HSE06 hybrid DFT gives Be6BN4 (R3m, #160) a theoretical band gap E_g of 0.9 eV. G0W0 with spin-orbit coupling gives Bi6As10O23 (P1, #1) a theoretical band gap E_g of 3.2 eV. HSE06 hybrid DFT gives β-GaCuO2 (NM calculation) a theoretical band gap E_g of 1.1 eV. When GaCuO2 (Pna21) is measured, the band gap is 1.47 eV (powder, diffuse reflectance absorption edge). HSE06 hybrid DFT predicts that SnPO4 (C2/m, #12) has a theoretical band gap E_g of 4.7 eV.